rhombohedral Sc2NbMo3 in R-3m, no. 166 by DFT (PBEsol) => volume per atom 18.2 Å3/atom
orthorhombic NiPdIn2 in Pmm2, no. 25, biaxially strained by +1% in the (001) plane by GAM => volume per atom 17.5 Å3/atom
monoclinic K2TiBr4I2 in C2/m, no. 12, P = 6 GPa by SevenNet-l3i5 (machine-learned potential) => volume per atom 28.0 Å3/atom
tetragonal TiIr in P4/mmm, no. 123 by TPSS => volume per atom 14.8 Å3/atom; vs experiment: volume = 15.21 Å³/atom (diffraction)
monoclinic indium germanate (In2Ge2O7) in C2/m, no. 12, P = 9 GPa by HSE06 hybrid DFT => volume per atom 12.3 Å3/atom; vs experiment: In2Ge2O7 (C2/m) at ambient pressure: volume = 12.73 Å³/atom (300 K, diffraction)
Al2Zr2Se3S3 in Pm by r2SCAN meta-GGA => volume per atom 21.3 Å3/atom
NiTlSe in C2/m by r2SCAN meta-GGA => volume per atom 22.4 Å3/atom
tetragonal Cu2GaAlS4 in I-4, no. 82, +1.5% strain applied along the [110] axis by HSE06 hybrid DFT => volume per atom 18.9 Å3/atom
tetragonal KLaSn2O6 in I-42m, no. 121, biaxially strained by +2% in the (001) plane by DFT (PBEsol) => volume per atom 13.6 Å3/atom
SiCl4 in I-43m by rVV10 => volume per atom 31.4 Å3/atom
tetragonal Ta3Cu5 in P4/mmm, no. 123 by DFT (PBEsol) => volume per atom 13.8 Å3/atom
CaTiPb2O6 in P4mm by PET-OMat-S (machine-learned potential) => volume per atom 15.1 Å3/atom
cubic VPt7 in Fm-3m, no. 225, P = 2 GPa by MEAM (force field) => volume per atom 14.7 Å3/atom
orthorhombic CoRhAs2 in Pmn2_1, no. 31 by HSE06 hybrid DFT => volume per atom 14.1 Å3/atom
NbMoW2Ru4Co8 in I4mm by r2SCAN meta-GGA => volume per atom 12.4 Å3/atom
monoclinic KIn2GaI4 in P2/m, no. 10 by GAM => volume per atom 46.6 Å3/atom